Calculated properties

Task: estimate the hybrid DFT (HSE06) result for ZnTe in R3m.
Answer: theoretical electronic band gap 2.17 eV
In the lab, ZnTe (F-43m) shows a band gap of 2.26 eV.